Crystal	Space group	Theory	Remark	Result	measured
Cs2(OH)Cl	P21/m	HSE06 hybrid DFT	-	calculated least direct gap 5.44 eV; calculated band gap with spin-orbit coupling 5.21 eV	-
hexagonal dilithium peroxide	P63/mmc	HSE06 hybrid DFT	-	calculated least direct gap 4.69 eV; density 2.38 g/cm³; energy above competing phases -5 meV/atom	optical gap 3.0 eV (powder, 295 K, UV/Vis diffuse reflectance), density 2.297 g/cm³
Ga8Te12S3	C2/c	HSE06 hybrid DFT	-	calculated least direct gap 1.21 eV; calculated band gap with spin-orbit coupling 1.13 eV	-
Rb7NbAs4 (rubidium niobium arsenide)	Pmn21	HSE06 hybrid DFT	-	calculated least direct gap 1.67 eV	band gap 1.8 eV
NaHo9Si6O26	P3	HSE06 hybrid DFT	4f levels left out	calculated least direct gap 6.21 eV; calculated band gap with spin-orbit coupling 6.20 eV	-
Ga2GeSe	I-42d	r2SCAN meta-GGA	-	calculated least direct gap 0.81 eV	-
In4GeS4	Pa-3	HSEsol	-	calculated least direct gap 2.07 eV; density 4.89 g/cm³; energy above competing phases -16 meV/atom	-
dicesium tetramolybdate (Cs2Mo4O13)	P-1	HSE06 hybrid DFT	-	calculated least direct gap 4.61 eV	-
La2Te2S	Cmc21	r2SCAN+rVV10	-	calculated least direct gap 1.52 eV	-
rhombohedral BiAlO3	-	HSE06 hybrid DFT	-	calculated least direct gap 4.08 eV; calculated band gap with spin-orbit coupling 3.61 eV	-
SrBe(PO4)F	P21/c	HSE06 hybrid DFT	-	calculated least direct gap 8.19 eV	-
SrSnGeO5	C2/c	HSE06 hybrid DFT	-	calculated least direct gap 4.51 eV; calculated band gap with spin-orbit coupling 4.44 eV	-
IrSbTe	P213	HSE06 hybrid DFT	-	calculated least direct gap 1.61 eV; calculated band gap with spin-orbit coupling 1.19 eV	-
Na2PdS2 (sodium palladium sulfide)	Cmc21	HSE06+D3	-	calculated least direct gap 2.68 eV; calculated band gap with spin-orbit coupling 2.08 eV; density 3.87 g/cm³; energy above competing phases -33 meV/atom	-
Ba2Ge2Se5	Pnma	HSE06 hybrid DFT	-	calculated least direct gap 2.08 eV; calculated band gap with spin-orbit coupling 1.99 eV	-
BaPtAs2	Cmcm	r2SCAN meta-GGA	-	calculated least direct gap 0.66 eV	-